Task: estimate the MS-PBEl result for SrPt2Al (R-3m).
Answer: computed bandgap energy 0.00 eV

Q: What does HSE06 hybrid DFT give for Ga3 In2 P3 S3 (Pmm2)?
A: The computed bandgap energy is 2.16 eV.

Task: estimate the BEEF-vdW result for In3GaAs4 (indium gallium arsenide) (P-43m) (keeping the In3GaSb4 lattice).
Answer: computed bandgap energy 0.00 eV
Experimentally, unstrained In3GaAs4 (alloy, F-43m) has a band gap of 0.57 eV (13 K, photoluminescence).

Task: estimate the HSE06 hybrid DFT result for MgLaScCd (Imm2).
Answer: computed bandgap energy 0.00 eV

Task: estimate the HLE17 result for KGaSiSeS3 (P1).
Answer: computed bandgap energy 3.44 eV

Q: What does DFT-LDA give for Br4 Nb1 O1 Tl1 (C2) (under +5.4% shear between [010] and [100])?
A: The computed bandgap energy is 0.97 eV.

Task: estimate the vdW-DF3-opt2 result for ZrTi3Ge2 (zirconium titanium germanide) (I4mm).
Answer: computed bandgap energy 0.00 eV

Q: What does HISS+SOC give for Pb2HfTiO6 (Imm2)?
A: The computed bandgap energy is 3.52 eV.

Q: What does HSE06 hybrid DFT give for antifluorite Mg2C ((001) in-plane biaxial strain of +3%)?
A: The computed bandgap energy is 1.21 eV.

Task: estimate the HSE06 hybrid DFT result for Au4 K2 Rb2 S1 Se3 (Imm2).
Answer: computed bandgap energy 2.74 eV

Task: estimate the HSE06 hybrid DFT result for KNa2VSe4 (potassium sodium vanadium selenide) (I-42m).
Answer: computed bandgap energy 1.92 eV

Task: estimate the HSE06 hybrid DFT result for Br4 Ca2 Cl2 K1 Na1 (Amm2).
Answer: computed bandgap energy 5.66 eV

Q: What does r2SCAN+SOC give for TaNbPd intermetallic (P4/nmm)?
A: The computed bandgap energy is 0.00 eV.

Q: What does DFT (PBEsol) give for Ba1 O7 Si2 Zr1 (C2)?
A: The computed bandgap energy is 4.43 eV.

Task: estimate the HISS result for Li2HgSiSe4 (I-42m).
Answer: computed bandgap energy 2.67 eV

Task: estimate the HSE06+D3(BJ) result for PdPtS4 (P2/m) (remark: doubtful).
Answer: computed bandgap energy 0.27 eV

Q: What does PBEsol+DMFT give for ZnAg2TiS4 (zinc silver titanium sulfide) (I-4)?
A: The computed bandgap energy is 1.15 eV.

Q: What does PBEsol+SOC give for BaCrNiAs2 (I-4m2) (at 16 GPa)?
A: The computed bandgap energy is 0.00 eV.

Q: What does DD-PBE0 give for H4 Li1 Na3 S4 (P1) (keeping the Na3LiH4Se4 lattice)?
A: The computed bandgap energy is 6.04 eV.

Task: estimate the r2SCAN meta-GGA result for K3RbPd2H4 (potassium rubidium palladium hydride) (Amm2).
Answer: computed bandgap energy 1.12 eV

Q: What does optB88-vdW give for Al2 As3 Ga1 In1 Sb1 (Cm) (remark: doubtful: the gap is so narrow that the bands may be crossed or inverted)?
A: The computed bandgap energy is 0.10 eV.

Task: estimate the BEEF-vdW result for GeSn6C (P3m1).
Answer: computed bandgap energy 0.00 eV

Task: estimate the r2SCAN+D3(BJ)-ATM+SOC result for Hf2ZrVN4 (P-6m2) (on the lattice of Hf2ZrTiN4).
Answer: computed bandgap energy 0.00 eV

Q: What does PBEsol+SOC give for ZrCrAu8 (P4/m)?
A: The computed bandgap energy is 0.00 eV.

Q: What does TASK give for Si4C3Ge (I-42m) (-0.8% uniaxial strain along [001])?
A: The computed bandgap energy is 0.53 eV.

Task: estimate the HSE06 hybrid DFT result for Ba1 F6 S1 (C2).
Answer: computed bandgap energy 6.09 eV

Task: estimate the HSE06 hybrid DFT result for Al3Co4Si4 (aluminum cobalt silicide) (I-43m) (keeping the Mg3Co4Si4 lattice).
Answer: computed bandgap energy 0.00 eV

Q: What does HSE06+D3 give for BeSe (beryllium selenide) (P4/nmm) (+1% uniaxial strain parallel to [100])?
A: The computed bandgap energy is 3.55 eV.
Measurements on unstrained BeSe (F-43m) find a band gap of 4.0 eV.

Task: estimate the HISS result for L12 Mg3In (Pm-3m).
Answer: computed bandgap energy 0.00 eV
When Mg3In (Pm-3m) is measured, the band gap is 0 eV (AuCu3 type, a metal, no gap).

Task: estimate the r2SCAN meta-GGA result for Ca2MgAg intermetallic (Cmmm).
Answer: computed bandgap energy 0.00 eV

Task: estimate the HSEsol result for Nb1 O4 Sb1 (Cmc21) ((001) in-plane biaxial strain of +1.6%).
Answer: computed bandgap energy 3.24 eV
In experiments on unstrained Nb1 O4 Sb1 (Pna21), the band gap is 3.12 eV (powder).

Task: estimate the HSE06 hybrid DFT result for YTiNi4Ga2 intermetallic (P-6m2).
Answer: computed bandgap energy 0.00 eV